DFT results

naquite (FeSi), +2% isotropic strain within the (001) plane by PET-MAD-S 1.6 (machine-learned potential) (remark: without LO-TO splitting) -> maximum zone-center phonon frequency (no LO-TO splitting) 455 cm-1 [experiment: unstrained FeSi (cubic B20, P213): highest zone-centre phonon 436 cm⁻¹ (Raman scattering)]
AgCuAl<sub>2</sub>Te<sub>4</sub> [I-4], +2% isotropic strain within the (100) plane by DFT (PBEsol) (remark: without LO-TO splitting) -> maximum zone-center phonon frequency (no LO-TO splitting) 312 cm-1
WRu3Si4 [R3] by DFT (PBEsol) (remark: without LO-TO splitting) -> maximum zone-center phonon frequency (no LO-TO splitting) 435 cm-1
AgAlTe<sub>2</sub> [P-4m2] by DFT (r2SCAN) (remark: without LO-TO splitting) -> maximum zone-center phonon frequency (no LO-TO splitting) 341 cm-1
Cd<sub>3</sub>Hg<sub>3</sub>Se<sub>5</sub>Te [P3m1], -1% isotropic strain within the (10-10) plane by PET-OMat-S (machine-learned potential) (remark: without LO-TO splitting) -> maximum zone-center phonon frequency (no LO-TO splitting) 177 cm-1
Ca2SnF8 [C2/m] by DFT (PBEsol) (remark: without LO-TO splitting) -> maximum zone-center phonon frequency (no LO-TO splitting) 604 cm-1
MgLaAg2Hg2 [P-3m1] by HISS (remark: without LO-TO splitting) -> maximum zone-center phonon frequency (no LO-TO splitting) 186 cm-1
HfVSi2O7 [C2] by DFT (r2SCAN) (remark: without LO-TO splitting) -> maximum zone-center phonon frequency (no LO-TO splitting) 1191 cm-1
Si<sub>3</sub>GeSn<sub>2</sub> [I-4m2] by DFT (PBEsol) (remark: without LO-TO splitting) -> maximum zone-center phonon frequency (no LO-TO splitting) 367 cm-1
Ba2Rh [P-3m1], on the lattice of Ba2Au by hybrid DFT (HSE06) (remark: without LO-TO splitting) -> maximum zone-center phonon frequency (no LO-TO splitting) 92 cm-1
Ni<sub>2</sub>CuAl [I4/mmm], +1% biaxial strain in (001), no Poisson relaxation by DFT (r2SCAN) (remark: without LO-TO splitting) -> maximum zone-center phonon frequency (no LO-TO splitting) 324 cm-1
Cu<sub>2</sub>CdSiS<sub>2</sub>Se<sub>2</sub> [Fmm2], at 0.5 GPa by DFT (r2SCAN) (remark: without LO-TO splitting) -> maximum zone-center phonon frequency (no LO-TO splitting) 467 cm-1